Simulation summary

We ran r2SCAN on hemimorphite (Zn4Si2O7(OH)2·H2O) and found that its ΔEf is -1.9 eV/atom. In experiments on it, the formation enthalpy is -3865 kJ/mol for Zn4Si2H4O10 (298.15 K, melt solution calorimetry).
We ran PBE on monoclinic MoO2 in P21/c and found that its ΔEf is -1.9 eV/atom. In experiments on MoO2 (P21/c), the formation enthalpy is -142.8 kcal/mol.
When huntite-type YAl3(BO3)4 is calculated with r²SCAN0, the ΔEf is -3.1 eV/atom.
When BaSO4 in Pnma, orthorhombic is calculated with PBE, the ΔEf is -2.2 eV/atom. As measured, it has a formation enthalpy of -1465 kJ/mol (barite, 298 K).
We ran rev-vdW-DF2 on intermetallic CeSn3 in Pm-3m, cubic and found that its ΔEf is -0.6 eV/atom. In the lab, it shows a formation enthalpy of -234.4 kJ/mol (powder, direct calorimetry).
We ran SCAN on 1T-ZrSe2 and found that its ΔEf is -1.5 eV/atom.
We ran MS2 on vacancy-ordered double perovskite Cs2SnI6 and found that its ΔEf is -1.0 eV/atom.
We ran vdW-DF-cx on dimorphite (As4S3) in Pnma, orthorhombic and found that its ΔEf is -0.1 eV/atom.
When half-Heusler MnPtSn is calculated with HSEsol, the ΔEf is -0.6 eV/atom.
When LaCuOSe in P4/nmm, tetragonal is calculated with SCAN, the ΔEf is -2.2 eV/atom.
When intermetallic Mg2Cu in Fddd, orthorhombic is calculated with optB86b-vdW, the ΔEf is -0.1 eV/atom. As measured, it has a formation enthalpy of -28.8 kJ/mol (298 K).
When CaWO4 in I41/a is calculated with SCAN, the ΔEf is -2.9 eV/atom. In the lab, it shows a formation enthalpy of -1645.2 kJ/mol (scheelite, 298.15 K).
We ran AM05 on Heusler Ni2TiIn and found that its ΔEf is -0.4 eV/atom. Experimentally, it has a formation enthalpy of -114 kJ/mol (by high-temperature direct reaction calorimetry).
When B3 MgS is calculated with rVV10, the ΔEf is -1.5 eV/atom. Experimentally, MgS (Fm-3m) has a formation enthalpy of -346 kJ/mol (298.15 K).
When lanthanum germanide (La5Ge3) in P6_3/mcm, hexagonal is calculated with PBE+D3, the ΔEf is -0.7 eV/atom.
We ran revTPSS on orthorhombic CrAs and found that its ΔEf is -0.2 eV/atom.
When europium iridium silicide (EuIr2Si2) in I4/mmm, tetragonal is calculated with revPBE+D3, the ΔEf is -1.0 eV/atom.
When calomel (HgCl) (on the r2SCAN+rVV10 structure) is calculated with RPA, the ΔEf is -0.7 eV/atom. Experiment gives it a formation enthalpy of -265.22 kJ/mol for Hg2Cl2, or -0.68721 eV/atom (298 K).
We ran BEEF-vdW on intermetallic Pd2TiIn in Fm-3m, cubic and found that its ΔEf is -0.5 eV/atom.
We ran rev-vdW-DF2 on millerite (NiS) in R3m and found that its ΔEf is -0.4 eV/atom. When it is measured, the formation enthalpy is -82 kJ/mol, or -0.425 eV/atom (millerite, 298.15 K).
We ran HSE06 on rock-salt AgCl in Fm-3m and found that its ΔEf is -0.6 eV/atom. When AgCl (Fm-3m) is measured, the formation enthalpy is -127.1 kJ/mol, or -0.6587 eV/atom (298 K).
We ran BEEF-vdW on farringtonite Mg3(PO4)2 in P2_1/c, monoclinic and found that its ΔEf is -2.7 eV/atom. In the lab, it shows a formation enthalpy of -3780.7 kJ/mol, or -3.0141 eV/atom (farringtonite, 298 K).
We ran MACE-MPA-0 (a learned potential that was trained on PBE), at its own relaxed structure and not DFT's on rock-salt ThC and found that its ΔEf is -0.3 eV/atom. Experiment gives it a formation enthalpy of -125 kJ/mol, or -0.648 eV/atom (NaCl type).
We ran vdW-DF2 on barium gallium tin selenide (Ba4Ga4SnSe12) in P-42_1c, tetragonal and found that its ΔEf is -1.2 eV/atom.